{"compound": "CuAu-ordered Ga0.5Al0.5As", "space_group": "P-4m2", "system": "-1.5% uniaxial strain along [100]", "method": "r2SCAN+D4", "volume [Å³ per atom]": 22.4}
{"compound": "orthorhombic GeO2", "space_group": "Fddd", "method": "MACE-MPA-0 (machine-learned potential)", "volume [Å³ per atom]": 16.9, "lab value": "GeO2 (P42/mnm): volume = 9.26 Å³/atom (diffraction)"}